First-principles data

CdHgTe2 (space group P3m1), (11-20) surface, 4.6 Å film / PBEsol / electron affinity 3.45 eV
Ga5P4As (space group Cm), Sn substituting for Ga (site 2 of 5), 1 in 15 / PBEsol / substitution energy 1.74 eV
zinc-blende cadmium selenide(110) surface (space group F-43m, cubic), 8.8 Å film / PBE / mean distance to the nearest neighbour 2.622 Å / distance between the film's outermost nuclei 6.971 Å / shortest distance between two atoms 2.614 Å
Al3PAs2 (space group I-4m2, tetragonal) / PBE (remark: doubtful) / mean electron effective mass 0.33 m_e
Al3AsSb2 (space group P3m1, trigonal), neutral Sb-on-As antisite defect (site 2 of 2), 48-atom cell, from the pure elements / SevenNet-l3i5 (machine-learned potential) / formation energy 0.56 eV
KLaRu2O6 (space group Amm2, orthorhombic), Sb incorporated on the Ru sublattice, 1 in 6 / PBE0 (remark: doubtful) / net spin moment of the cell 1 μB
FeGeSi (space group Ima2), (010) surface, 5.7 Å film / PBEsol / mean distance to the nearest neighbour 2.292 Å / distance between the film's outermost nuclei 4.650 Å / shortest distance between two atoms 2.244 Å
In2AlP2As(11-20) surface (space group P3m1, trigonal), 8.3 Å film / HSE06@PBE / theoretical band gap 2.01 eV
GaAlNP(11-20) surface (space group P3m1, trigonal), 6.9 Å film / LDA / surface energy 0.64 J/m2
AgCl (silver chloride), (001) slab, about 11 Å thick, with Na for the outermost Ag / HSE06@PBE / ionization energy 5.94 eV
Cd5HgS3Te3 (space group Pm, monoclinic) / PET-OMAD-S+D3(BJ) (machine-learned potential) / formation energy -0.38 eV/atom
fluorite-type cobalt disilicide(111) surface (space group Fm-3m, cubic), 12.4 Å film / PBE / work function 5.01 eV; vs experimental value: CoSi2 (Fm-3m): work function 4.4 eV
WNbS2Se2 (space group P-6m2), neutral Nb-on-W antisite, 24-atom cell / GFN1-xTB (tight binding) / density of states within about 0.4 eV of the Fermi level 0.747 states/eV per atom
Zr6NiTe2 (space group P-62m) / PBEsol / density of states within about 0.4 eV of the Fermi level 0.756 states/eV per atom
Li6AsPO8 (space group Pm, monoclinic) / PBE / volume 10.6 Å³/atom
Ta2O5 (tantalum pentoxide) (space group Pbam, orthorhombic) / r2SCAN / volume 17.3 Å³/atom; vs experimental value: Ta2O5 (Pmmm): volume 12.73 Å³/atom (diffraction)
ordered W0.5Mo0.5S2 (space group Cm, monoclinic), nanosheet, 1 layer / LDA / ionization energy 6.05 eV
ordered Ga0.75Al0.25As (space group Amm2, orthorhombic) / HSE06@PBE / theoretical widest gap near the Fermi level 1.145 eV / theoretical gap between filled and empty levels 1.145 eV; vs experimental value: Ga0.75Al0.25As (alloy, F-43m): band gap 1.81 eV (film, 300 K, direct, reflectivity)
S (sulfur) (space group Pm-3m, cubic), (001) slab, 5.1 Å film / PBE / surface energy 0.20 J/m2
4Hc-tantalum diselenide (space group P6_3mc, hexagonal) / PBE+D3(BJ) (remark: doubtful) / density of states within about 0.4 eV of the Fermi level 0.636 states/eV per atom
CrTiN2 (space group P4/mmm) / PBEsol / net magnetic moment 0.59 μB/atom
ordered Sc0.5Al0.5N (space group P3m1, trigonal) / PET-OMat-S (machine-learned potential) / volume 12.6 Å³/atom
ordered SnS1.25Se0.75 (space group R3m, rhombohedral) / PBE / shear modulus (Hill average) 22.39 GPa / Young's modulus (Hill average) 55.38 GPa / elastic constant C11 70.60 GPa / elastic constant C12 21.19 GPa / elastic constant C13 15.14 GPa / elastic constant C33 71.77 GPa
SrBiO2Br (space group Cmcm, orthorhombic) / PBE / volume 22.1 Å³/atom; vs experimental value: volume 20.88 Å³/atom (diffraction)
TiCoPt2Al2 (space group Amm2, orthorhombic), Ta incorporated on the Ti sublattice, 1 in 6 / PBE / substitution energy 0.95 eV
ordered Ge0.4Sn0.6 (space group C2/m, monoclinic), neutral missing Sn atom (next to 4 Sn), 30-atom cell / revPBE+D3(BJ) / density of states within about 0.4 eV of the Fermi level 0.251 states/eV per atom
Ga2AlNP2 (space group Cm), (010) surface, 3.7 Å film / PBE0@PBE / theoretical band gap 3.83 eV
ordered Cd0.5Zn0.5S(11-20) surface (space group R3m, rhombohedral), 5.9 Å film / PW91 / theoretical band gap 2.18 eV
TaW2N3 (space group P-6m2, hexagonal), neutral missing W atom, 24-atom cell / TPSS / density of states within about 0.4 eV of the Fermi level 0.242 states/eV per atom
Ru2ZnSi (space group P4/mmm), (110) surface, 8.2 Å film / WC / density of states within about 0.2 eV of the Fermi level 1.034 states/eV per atom
Hf2S (dihafnium sulfide) (space group P6_3/mmc, hexagonal), neutral missing S atom, 24-atom cell / PBEsol / density of states within about 0.4 eV of the Fermi level 0.478 states/eV per atom
In2S3 (indium sulfide) (space group R-3m, rhombohedral), nanosheet, 1 layer / HSE06 / theoretical band gap 1.94 eV; vs experimental value: bulk In2S3 (β, I41/amd): band gap 2.0 eV